Simulation summary

At the r²SCAN+U level, FeGeO3 (C2/c) shows an electron effective mass at 29° from the normal to the ab plane of 0.36 mₑ and an electron mass transverse to that direction of 0.39 mₑ.
According to r²SCAN+rVV10, BaPb₂GeCl₈ (#10) has an a-axis electron effective mass of 1.0 mₑ, an out-of-plane (⊥ ab) electron effective mass m* of 3.1 mₑ and an electron effective mass m_e* along the b direction of 9.9 mₑ.
According to r²SCAN+rVV10, C₁₀H₈O₆Pb (#15) has an effective mass of electrons at an angle of 4° to the crystallographic c axis of 1.6 mₑ, an effective electron mass at 4° to the a* axis of 7.0 mₑ and an electron effective mass m_e* along the b direction of 7.3 mₑ.
At the r²SCAN+rVV10 level, the sodium titanium chloride Na₃TiCl₇ (#8) shows an effective mass m_n* for electrons 17° away from [10−1] of 6.9 mₑ, an electron effective mass m_e* along the b direction of 7.4 mₑ and an effective mass m_n* for electrons 3° away from [101] of 9.8 mₑ.
At the r²SCAN+rVV10 level, CHKN₂ (#19) shows an electron effective mass along the c axis of 0.62 mₑ, an electron effective mass m_e* along the b direction of 0.63 mₑ and an a-axis electron effective mass of 0.69 mₑ.
At the r²SCAN+U level, the manganese chromium oxide Mn₁₃Cr₃O₃₂ (#12) shows an effective electron mass at 6° to the a* axis of 4.4 mₑ, an electron effective mass m_e* along the b direction of 15 mₑ and an effective mass of electrons at an angle of 6° to the crystallographic c axis of 15 mₑ.
According to r2SCAN, Ra3CaAm2O9 (P-3m1) has a conduction-band effective mass parallel to the ab plane of 18 mₑ.
At the r2SCAN level, the yttrium silver titanium sulfide Y₃Ag₃TiS₈ (#166) shows a conduction-band effective mass parallel to the ab plane of 1.9 mₑ and an electron effective mass along the c axis of 3.6 mₑ.
At the r²SCAN+rVV10 level, Ba₉As₄S₁₅ (#160) shows a conduction-band effective mass parallel to the ab plane of 1.9 mₑ and an electron effective mass along the c axis of 0.90 mₑ.
According to r2SCAN, the calcium copper fluoride CaCuF₆ (#2) has an effective mass m_n* for electrons 14° away from [11−1] of 7.3 mₑ and an effective mass m_n* for electrons 5° away from [1−10] of 18 mₑ.
At the r2SCAN level, the cesium lithium thorium fluoride CsLiThF₆ (#149) shows a conduction-band effective mass parallel to the ab plane of 0.73 mₑ and an electron effective mass along the c axis of 0.71 mₑ.
According to r2SCAN, the magnesium protactinium neptunium oxide Mg₂PaNpO₈ (#65) has an electron effective mass m_e* along the b direction of 22 mₑ and an a-axis electron effective mass of 44 mₑ.
According to r2SCAN, the Cs-K-Zn-Sn compound Cs₃KZn₂Sn₂ (#6) has an electron effective mass at 10° from the a axis of 0.80 mₑ, an electron effective mass m_e* along the b direction of 0.81 mₑ and an electron effective mass at 10° from the normal to the ab plane of 2.7 mₑ.
At the r²SCAN+rVV10 level, BiTeCl (#156) shows a conduction-band effective mass parallel to the ab plane of 0.16 mₑ and an electron effective mass along the c axis of 0.84 mₑ. Measurements on BiTeCl (P63mc) find an electron mass of 0.2 m_e (doped, in the basal plane, Shubnikov-de Haas oscillations).
At the r²SCAN+rVV10 level, Na2Sr3ThS6 (C2/m) shows an effective mass m_n* for electrons 2° away from [101] of 0.44 mₑ, an electron effective mass m_e* along the b direction of 0.46 mₑ and an effective mass m_n* for electrons 2° away from [10−1] of 1.2 mₑ.
At the r²SCAN+U+rVV10 level, C₂H₆KO₁₀P₂V₂ (#2) shows an effective mass of electrons at an angle of 5° to the crystallographic c axis of 10 mₑ.